Simulation summary

We ran PBE on triclinic copper tungstate (CuWO4) (P-1) (uniaxially strained by +1% along [010], zero transverse strain) and found that its mean NN distance is 1.872 Å, its shortest bond length from O to its first coordination sphere is 1.795 Å and its distance from O to its farthest first-shell neighbor is 2.045 Å. We ran AM05 on bcc iron (Im-3m) and found that its V/N is 10.8 Å³/atom. In the lab, it shows a volume of 11.78 Å³/atom (298 K, diffraction). We ran non-SCC DFTB+LJ (tight binding) on h-BN (P63/mmc) (-1% biaxial strain in the (0001) plane) and found that its electron effective mass is 0.55 m₀. When tetragonal Na4BaN2 (I4_1/amd) (external pressure of 6 GPa) is calculated with HSE06, the theoretical Eg (direct) is 0.252 eV. We ran PBEsol on tetragonal PdAu3 (I4/mmm) and found that its V/N is 16.3 Å³/atom. When SnSi3Ge4 (Amm2) (-1% biaxial strain in the (010) plane) is calculated with PET-OMAD-S (machine-learned potential), the energy relative to the unstrained structure is 1.818 meV atom⁻¹ and the mean in-plane stress σ∥ (positive = tensile) is -1.294 GPa. When cubic V4GaTe8 (F-43m) is calculated with PBEsol, the E_f is -0.35 eV/atom. We ran LDA on cubic Y2CdSe4 (Fd-3m) (external pressure of 2 GPa) and found that its electron effective mass is 0.13 m₀. We ran PBE on rhombohedral ordered Hf0.5Zr0.5C (R-3m) (applied [1-100]–[0001] shear of +3%) and found that its DOS near EF (about ±0.2 eV) is 0.146 states/eV per atom, its energy relative to the unstrained structure is 6.599 meV atom⁻¹ and its shear stress component is 5.548 GPa. When TiSiC2 (P3m1) (-1% biaxial strain in the (0001) plane) is calculated with r2SCAN (remark: without LO-TO splitting), the top zone-centre optical mode is 850 cm⁻¹. We ran LDA on trigonal HfTaV4N6 (P3m1) and found that its V/N is 9.1 Å³/atom. We ran HSE06 on monoclinic BaPbHf2O6 (Pm) and found that its theoretical Eg (direct) is 5.271 eV. When Ruddlesden-Popper barium orthostannate is calculated with PBEsol (remark: doubtful: it includes the strain energy of another functional's geometry), the E_f is -2.45 eV/atom. We ran HSE06 on orthorhombic SrPbTi2O6 (Pmm2) (external pressure of 16 GPa) and found that its theoretical energy band gap is 3.22 eV. Experimentally, Pb0.5Sr0.5TiO3 (alloy) has an optical gap of 3.55 eV (film). We ran r2SCAN on SrCaC2O6 (Pmc21) (+2.25% biaxial strain in the (001) plane) and found that its V/N is 12.6 Å³/atom. As measured, unstrained SrCaC2O6 (Pmc21) has a volume of 12.24 Å³/atom (diffraction). We ran PET-OMat-S+D3(BJ) (machine-learned potential) on WMoS4 (P-6m2) (+0.75% biaxial strain in the (0001) plane) and found that its V/N is 17.8 Å³/atom. We ran PBEsol on hexagonal Y3CdAlS7 (P6_3) (+1.5% (0001) biaxial strain) and found that its V/N is 20.7 Å³/atom. When rhombohedral ordered InP0.2As0.8 (R3m) is calculated with r2SCAN (remark: doubtful: the gap is so narrow that the bands may be inverted), the electron effective mass is 0.02 m₀. When rutile titanium dioxide (-1% (001) biaxial strain) is calculated with Buckingham (force field) (remark: without LO-TO splitting), the top zone-centre optical mode is 900 cm⁻¹. As measured, unstrained TiO2 (rutile, P42/mnm) has a highest zone-centre phonon of 826 cm⁻¹ (single crystal, B2g mode). We ran PBE on rhombohedral ScLaInAlO6 (R3) and found that its electron effective mass is 0.45 m₀. We ran PBEsol on tetragonal Ba2Zn3As2O2 (I4/mmm) (+1.5% (100) biaxial strain) (remark: doubtful: the gap is so narrow that the bands may be crossed or inverted) and found that its theoretical Eg (direct) is 0.109 eV. When hexagonal ordered Ba0.5Sr0.5MnO3 (P-6m2) (uniaxially strained by +2.4% along [1-100], zero transverse strain) is calculated with PBE (remark: not the ground state), the net spin moment is 0.60 μB per atom. We ran LDA on rhombohedral BiScSe2Te (R3m) and found that its mh* (harmonic average over directions) is 0.733 m₀. We ran BLYP on α-tantalum (external pressure of 2 GPa) and found that its second-order elastic constant C44 is 52.91 GPa, its ν_VRH is 0.378, its longitudinal sound velocity vl (polycrystalline) is 4.047 km/s, its S-wave velocity of the polycrystalline material is 1.790 km/s and its ΘD (elastic) is 226.8 K. As measured, Ta (Im-3m) at ambient pressure has a C44 of 83 GPa (single crystal), a Poisson's ratio of 0.35 (annealed), a longitudinal speed of sound of 4.1 km/s (polycrystal, 293 K), a transverse speed of sound of 2.09 km/s and a Debye temperature of 240 K (calorimetric, limit at 0 K). We ran PBE on LuPO4 (P21/c) (remark: doubtful: it includes the strain energy of another functional's geometry) and found that its E_f is -2.84 eV/atom. As measured, LuPO4 (I41/amd) has a formation enthalpy of -1956 kJ/mol, or -3.378 eV/atom (powder, 298.15 K, oxide-melt solution calorimetry). We ran PBEsol on cubic TiCo2 (Fd-3m) (at the lattice parameters of ZrCo2) and found that its mean NN distance is 2.543 Å and its average distance from the Ti site to its 16 nearest neighbors is 2.852 Å. When hexagonal MoSb (P6_3/mmc) (at the lattice parameters of CrSb) is calculated with r2SCAN, the net spin moment is 0.89 μB per atom. We ran LDA on an isolated sheet of molybdenum ditelluride (MoTe2) (+4.8% uniaxial strain along the shortest lattice vector) (remark: without LO-TO splitting) and found that its top zone-centre optical mode is 296 cm⁻¹. We ran PBEsol on monoclinic In2Ga3AlN6 (Cm) (+1.5% (001) biaxial strain) and found that its theoretical Eg (direct) is 0.998 eV. When cubic NaBeAs (F-43m) is calculated with PBE, the incompressibility is 57 GPa. When rhombohedral ordered PbS0.5Se0.5 (R-3m) is calculated with PBEsol, the theoretical energy band gap is 0.17 eV. As measured, PbS0.5Se0.5 (alloy, Fm-3m) has a band gap of 0.33 eV (300 K). When hexagonal Si3P4 (P6_3/m) (external pressure of 1.5 GPa) is calculated with PBE, the V/N is 21.4 Å³/atom.